crystal  space group  experiment  method  result
O6RbScSe2  #186  volume 16.57 Å³/atom (298 K, diffraction)  PBE0  V/N 17.3 Å³ per atom
SSiZr  #129  a = 3.544, c = 8.055 Å (tetragonal layered, powder XRD)  r²SCAN+D4  lattice constant a 3.541 angstrom; c lattice constant 8.113 angstrom